First-principles data

monoclinic yttrium niobate (YNbO$_4$) [P2/c], Zr substituting for Nb (ZrNb), 1-in-4 replacement by DFT-LDA → calculated widest gap near the Fermi level 3.364 eV, calculated gap between filled and empty levels 0.000 eV; vs experimental value: undoped YNbO4 (C2/c): optical gap 4.4 eV (luminescence excitation spectrum)
cubic LiCu$_3$TiTe$_4$ [P$\bar{4}$3m], S substituting for Te (STe), 1-in-16 replacement by HSE06 hybrid DFT → calculated widest gap near the Fermi level 1.695 eV, calculated gap between filled and empty levels 1.695 eV; vs experimental value: undoped LiCu3TiTe4 (P-43m): band gap 1.34 eV (powder, diffuse reflectance)